First-principles data

| Formula | Space group | Case | Method | Remark | Result | experiment |
|---|---|---|---|---|---|---|
| tetragonal SrHfO3 | I4/mcm | Na substituting for Sr, 1 in 6 | HSE06 hybrid DFT | - | calculated widest gap in the density of states around E$_F$ 5.294 eV; calculated energy separation between the highest filled and lowest empty states 0.000 eV; total magnetization of the cell 0.996 Bohr magnetons; maximum local spin moment 0.107 Bohr magnetons | undoped SrHfO3 (cubic perovskite, Pm-3m): band gap = 6.1 eV |
| MoSeTe | Imm2 | substitutional Bi on the Se site ($\mathrm{Bi_{Se}}$) (site 2 of 2), site fraction 1/8 | rVV10 | doubtful: the moment doesn't fit the electron count, so bands are partly filled on this k-mesh | calculated widest gap in the density of states around E$_F$ 0.428 eV; calculated energy separation between the highest filled and lowest empty states 0.000 eV | - |
| Mg3Nb6O11 | P-3m1 | Ca substituting for Mg (4-fold site), 1 in 6 | HSE06 hybrid DFT | - | calculated widest gap in the density of states around E$_F$ 1.228 eV; calculated energy separation between the highest filled and lowest empty states 1.228 eV | - |
| beta-zinc tetraborate | - | substitutional Ge on the B site ($\mathrm{Ge_{B}}$) (site 1 of 2), site fraction 1/16 | DD-RSH-CAM | - | calculated widest gap in the density of states around E$_F$ 4.169 eV; calculated energy separation between the highest filled and lowest empty states 3.749 eV; total magnetization of the cell 1 Bohr magnetons; maximum local spin moment 0.395 Bohr magnetons | - |
| CdO$_8$Sc$_4$Zn | F$\bar{4}$3m | neutral O vacancy ($\mathrm{V_{O}}$) (next to 3 Sc and 1 Zn), 28-atom host supercell | HSE06 hybrid DFT | - | calculated widest gap in the density of states around E$_F$ 2.907 eV; calculated energy separation between the highest filled and lowest empty states 2.907 eV | - |
| Na2CdGeSe4 | I-4 | Sb substituting for Ge, 1 in 4 | DFT-LDA | - | calculated widest gap in the density of states around E$_F$ 0.771 eV; calculated energy separation between the highest filled and lowest empty states 0.000 eV | - |
| Ga$_2$In$_3$N$_8$Sc$_3$ | P2/m | substitutional Mg on the Ga site ($\mathrm{Mg_{Ga}}$) (site 2 of 2), site fraction 1/4 | r2SCAN meta-GGA | - | calculated widest gap in the density of states around E$_F$ 1.769 eV; calculated energy separation between the highest filled and lowest empty states 0.000 eV | - |
| Be$_2$Cd$_2$S$_7$Zn$_3$ | Cm | - | evGW@r2SCAN | - | calculated widest gap in the density of states around E$_F$ 3.724 eV; calculated energy separation between the highest filled and lowest empty states 3.724 eV | - |
| Al$_3$AsIn$_3$P$_5$ | P1 | neutral P vacancy ($\mathrm{V_{P}}$) (site 4 of 5), 24-atom host supercell | DFT (PBEsol) | - | calculated widest gap in the density of states around E$_F$ 0.241 eV; calculated energy separation between the highest filled and lowest empty states 0.000 eV | - |
| 2H delafossite copper aluminum oxide | - | substitutional H on the O site ($\mathrm{H_{O}}$), site fraction 1/16 | HSE06 hybrid DFT | - | calculated widest gap in the density of states around E$_F$ 2.925 eV; calculated energy separation between the highest filled and lowest empty states 0.000 eV | - |
| ferroelectric lithium niobate | - | substitutional Cu on the Li site ($\mathrm{Cu_{Li}}$), with 7.14% copper | optB88-vdW | - | calculated widest gap in the density of states around E$_F$ 1.615 eV; calculated energy separation between the highest filled and lowest empty states 1.615 eV | undoped LiNbO3 (R3c): band gap = 4.0 eV (approximate value) |
| γ-nickel orthosilicate | - | - | DD-r2SCANH | - | calculated widest gap in the density of states around E$_F$ 4.944 eV; calculated energy separation between the highest filled and lowest empty states 4.944 eV; maximum local spin moment 1.747 Bohr magnetons | Ni2SiO4 (Pnma): ordered moment = 2.03 μB (for Ni, 2 K, neutron powder diffraction) |
| RaS$_4$Sr$_3$ | Cmmm | substitutional Lu on the Sr site ($\mathrm{Lu_{Sr}}$) (site 1 of 2), site fraction 1/12 | HSE06 hybrid DFT | - | calculated widest gap in the density of states around E$_F$ 3.176 eV; calculated energy separation between the highest filled and lowest empty states 0.000 eV | - |
| Hf$_2$Se$_8$TiZr | P2/m | substitutional Y on the Hf site ($\mathrm{Y_{Hf}}$), site fraction 1/6 | HSE06+D3(BJ) | - | calculated widest gap in the density of states around E$_F$ 0.779 eV; calculated energy separation between the highest filled and lowest empty states 0.000 eV | - |
| INaO$_6$Pb$_2$ | P2$_1$/c | substitutional N on the O site ($\mathrm{N_{O}}$) (site 3 of 3), site fraction 1/24 | HSE12 | - | calculated widest gap in the density of states around E$_F$ 2.649 eV; calculated energy separation between the highest filled and lowest empty states 2.649 eV; total magnetization of the cell 1 Bohr magnetons; maximum local spin moment 0.710 Bohr magnetons | - |
| Br$_6$Pb$_2$Sn | R$\bar{3}$m | - | r2SCAN meta-GGA | - | calculated widest gap in the density of states around E$_F$ 2.327 eV; calculated energy separation between the highest filled and lowest empty states 2.327 eV | - |
| antimony selenide | - | substitutional Bi on the Se site ($\mathrm{Bi_{Se}}$) (site 1 of 2) in a sheet, site fraction 1/18 | HSE06 hybrid DFT | - | calculated widest gap in the density of states around E$_F$ 0.676 eV; calculated energy separation between the highest filled and lowest empty states 0.000 eV | - |
| cuprous oxide | Pn$\bar{3}$m | - | r2SCANh | - | calculated widest gap in the density of states around E$_F$ 1.691 eV; calculated energy separation between the highest filled and lowest empty states 1.691 eV | band gap = 2.17 eV (cubic, 298 K) |
| Al$_3$As$_3$GaP | P3m1 | - | HSE06 hybrid DFT | - | calculated widest gap in the density of states around E$_F$ 2.096 eV; calculated energy separation between the highest filled and lowest empty states 2.096 eV | - |
| Cd$_2$InLiTe$_4$ | I$\bar{4}$2m | substitutional Si on the In site ($\mathrm{Si_{In}}$), site fraction 1/4 | mBJ | - | calculated widest gap in the density of states around E$_F$ 1.350 eV; calculated energy separation between the highest filled and lowest empty states 0.000 eV | - |
| LiS$_2$Sb | R$\bar{3}$ | neutral S vacancy ($\mathrm{V_{S}}$) (6-fold site), 48-atom host supercell | HSE06 hybrid DFT | - | calculated widest gap in the density of states around E$_F$ 1.466 eV; calculated energy separation between the highest filled and lowest empty states 1.466 eV | - |
| copper(I) tetracyanoborate | P$\bar{4}$3m | substitutional Cl on the Cu site ($\mathrm{Cl_{Cu}}$), site fraction 1/4 | r2SCAN+SOC | - | calculated widest gap in the density of states around E$_F$ 2.283 eV; calculated energy separation between the highest filled and lowest empty states 2.283 eV | - |
| Cd$_2$HgO$_3$ | R$\bar{3}$m | substitutional Tl on the Cd site ($\mathrm{Tl_{Cd}}$), site fraction 1/8 | HSE06 hybrid DFT | - | calculated widest gap in the density of states around E$_F$ 0.566 eV; calculated energy separation between the highest filled and lowest empty states 0.000 eV | - |
| Cd$_3$S$_2$Te | Cm | substitutional Mn on the Cd site ($\mathrm{Mn_{Cd}}$) (next to 3 S and 1 Te), site fraction 1/15 | r2SCAN meta-GGA | - | calculated widest gap in the density of states around E$_F$ 0.959 eV; calculated energy separation between the highest filled and lowest empty states 0.959 eV | - |
| La3CuSnS7 | P63 | - | vdW-DF2 | - | calculated widest gap in the density of states around E$_F$ 1.860 eV; calculated energy separation between the highest filled and lowest empty states 1.860 eV | - |
| WMo3Se3Te5 | P1 | neutral Te vacancy (site 5 of 5), 24-atom cell | HSE06 hybrid DFT | - | calculated widest gap in the density of states around E$_F$ 0.517 eV; calculated energy separation between the highest filled and lowest empty states 0.517 eV | - |
| Pb4S3Se | P-1 | Br substituting for Se, 1 in 4 | HSE06 hybrid DFT | - | calculated widest gap in the density of states around E$_F$ 0.791 eV; calculated energy separation between the highest filled and lowest empty states 0.000 eV | - |
| Al4AsSb3 | I-42m | neutral As interstitial, 32-atom cell | HSE06 hybrid DFT | - | calculated widest gap in the density of states around E$_F$ 0.818 eV; calculated energy separation between the highest filled and lowest empty states 0.000 eV | - |
| CdMg$_2$Se$_3$ | Cc | substitutional As on the Se site ($\mathrm{As_{Se}}$) (site 3 of 3), with 16.7% arsenic | DFT (PBEsol) | doubtful | calculated widest gap in the density of states around E$_F$ 1.249 eV | - |
| ordered InSe$_{0.5}$S$_{0.5}$ | P3m1 | - | HSE06+D3 | - | calculated widest gap in the density of states around E$_F$ 1.441 eV; calculated energy separation between the highest filled and lowest empty states 1.441 eV | - |
| Hf2SnS5Se | P3m1 | Br substituting for Se, 1 in 4 | HSE06+D3(BJ) | - | calculated widest gap in the density of states around E$_F$ 1.359 eV; calculated energy separation between the highest filled and lowest empty states 0.000 eV | - |
| Cu$_2$LaLuO$_2$Se$_2$ | P4mm | substitutional P on the O site ($\mathrm{P_{O}}$), site fraction 1/8 | HSE06 hybrid DFT | - | calculated widest gap in the density of states around E$_F$ 1.083 eV; calculated energy separation between the highest filled and lowest empty states 0.000 eV | - |